Calculated properties

hexagonal magnesium fluoride (P63/mmc) / PET-OMat-S (machine-learned potential) / arithmetic mean of the Voigt and Reuss shear moduli 41.48 GPa / VRH-averaged elastic modulus E 104.6 GPa [experimental value: MgF2 (P42/mnm): Young's modulus = 139 GPa; MgF2 (rutile, P42/mnm): shear modulus = 55.06 GPa (polycrystal, 298 K, ultrasonic pulse)]
triclinic Zn4SiGe3N8 (P1) / PBE+D3(BJ) / conduction-band effective mass 0.23 m_e
L12 Pt3Fe (Pm-3m) / GGA-PBEsol (remark: not the ground state) / magnetic moment 1.08 μB/atom [experimental value: Fe0.25Pt0.75 (alloy, Fm-3m): saturation moment per atom = 0.94 μB (4.2 K, magnetization)]
ZnSnO3 (R32) / GGA-PBE / computed E_g (direct) 1.314 eV [experimental value: ZnSnO3 (R-3): optical gap = 3.7 eV (at an unstated temperature, by optical absorption)]
cubic Mg7Zr (Fm-3m) / GGA-PBEsol (remark: doubtful: it includes the strain energy of another functional's geometry) / formation energy per atom 0.06 eV/atom
D023 hafnium trialuminide, +1% biaxial strain in the (110) plane / r²SCAN / computed energy band gap 0.00 eV [experimental value: unstrained HfAl3 (I4/mmm): band gap = 0 eV (metallic, no gap)]
rhombohedral C2GeSi (R3m) / GGA-PBE / cell volume per atom 11.4 Å3/atom
westerveldite (iron arsenide) / rev-vdW-DF2 / D(E) averaged from about 0.4 eV below to about 0.4 eV above E_F 0.650 states/eV per atom / max. atomic spin moment m_s 0.984 μB [experimental value: ordered moment = 0.5 μB (MnP type, for Fe, double helix magnetic order)]
monoclinic CuInW2O8 (C2/c), +1% biaxial strain in the (001) plane / GGA-PBEsol / a 9.640 Å / cell length b 11.75 Å / unit-cell parameter c 4.940 Å / mass per unit volume 8.002 g/cm^3 / average nearest-neighbour interatomic distance 1.899 Å / largest Cu–ligand distance in the first coordination shell 2.400 Å [experimental value: CuInW2O8 (C2/c): a = 9.658, b = 11.65, c = 4.986 Å (X-ray diffraction, on the paper's own axes)]
Pb2TiSnO6 (I4/m) / HSE / computed E_g (direct) 3.462 eV
tetragonal LuYTi2O6 (P4/mmm) / SevenNet-0 (machine-learned potential) / lowest zone-center optical phonon frequency (negative if imaginary) -309.0 cm⁻¹
titanium(III) chloride, freestanding sheet / SevenNet-0+D3(BJ) (machine-learned potential) / lowest zone-center optical phonon frequency (negative if imaginary) 17.16 cm⁻¹
orthorhombic HfZr2VN4 (Pmm2), spins ferromagnetic / GGA-PBEsol / magnetic moment 0.15 μB/atom
HgZnTe2 (P3m1) / GGA-PBEsol (remark: doubtful: so small a gap may close between the k-points) / computed energy band gap 0.06 eV
SnGe7Se8 (Cm), +1.6% biaxial strain in the (001) plane / GLLB-SC (remark: doubtful: the k-points may have missed a band edge, or a crossing of bands) / computed energy band gap 1.72 eV
monoclinic CdMnSe2 (Cm) / DFT-LDA (remark: doubtful) / direction-averaged hole mass m_h (harmonic mean) 0.988 m_e
IrPt3Si4 (Pm), on the lattice of IrNi3Si4 / r²SCAN / D(E) averaged from about 0.2 eV below to about 0.2 eV above E_F 0.181 states/eV per atom
orthorhombic Ti2Pd2GeSi (Pmn21) / SevenNet-0 (machine-learned potential) / B_0 149 GPa
monoclinic Pt2GeSi (P21) / GGA-PBE / D(E) averaged from about 0.2 eV below to about 0.2 eV above E_F 0.228 states/eV per atom
vacancy-ordered double perovskite potassium hexabromostannate (Fm-3m), +0.8% biaxial strain in the (001) plane / r²SCAN / mass per unit volume 3.708 g/cm^3 / average nearest-neighbour interatomic distance 2.871 Å / minimum first-shell distance around Br 2.612 Å / largest Br–ligand distance in the first coordination shell 2.620 Å / strain along the (001) plane normal -0.877 % [experimental value: unstrained K2SnBr6 (phase not stated): density = 3.783 g/cm³]
rhombohedral Bi3SbS3Te3 (R3m), +2% uniaxial strain along [1-100] / PBE+D3(BJ) / direction-averaged hole mass m_h (harmonic mean) 0.254 m_e / E(ε) − E(0) 1.907 meV/atom / σ (uniaxial, tension positive) 1.050 GPa
monoclinic Ge3Si3N8 (Pm) / DFT-LDA / conduction-band effective mass 0.39 m_e
Y2Au2MgSn (P3m1) / GGA-PBE / formation energy per atom -0.69 eV/atom
hcp magnesium metal (P63/mmc), -2.4% biaxial strain in the (11-20) plane / GGA-PBEsol / cell volume per atom 21.8 Å3/atom [experimental value: unstrained Mg (P63/mmc): volume = 23.24 Å³/atom (diffraction)]
SrCaHfMnO6 (Pmmm), on the lattice of SrCaTiMnO6 / GGA-PBEsol / average nearest-neighbour interatomic distance 2.017 Å / ⟨d_NN⟩ (Hf site, 6-fold coordination) 1.961 Å
c-boron nitride, at 4.5 GPa / DFT-LDA / mean clamped-ion dielectric constant 4.529 [experimental value: BN (zincblende, F-43m) at ambient pressure: electronic permittivity = 4.46 (300 K)]
orthorhombic Hf3ZrO8 (Cmmm), at 7.5 GPa / GGA-PBE / computed E_g (direct) 3.546 eV
orthorhombic CoNiGe2 (Pmn21), +2% biaxial strain in the (001) plane / GGA-PBE / a 3.474 Å / cell length b 5.424 Å / unit-cell parameter c 5.828 Å / mass per unit volume 7.951 g/cm^3 / average nearest-neighbour interatomic distance 2.354 Å / minimum first-shell distance around Ni 2.343 Å
InN (F-43m), at 4.5 GPa / MACE-MPA-0 (machine-learned potential) / cell volume per atom 15.6 Å3/atom [experimental value: InN (P63mc) at ambient pressure: volume = 15.39 Å³/atom (diffraction)]
orthorhombic InBN2 (Pmm2) / r²SCAN (remark: doubtful: it includes the strain energy of another functional's geometry) / formation energy per atom -0.07 eV/atom
rock-salt lithium iodide / GGA-PBE / cell volume per atom 27.3 Å3/atom [experimental value: volume = 27.00 Å³/atom (diffraction)]
hexagonal BaSrZr2S6 (P-6m2), at 2 GPa / GGA-PBE / relative volume change -4.203 %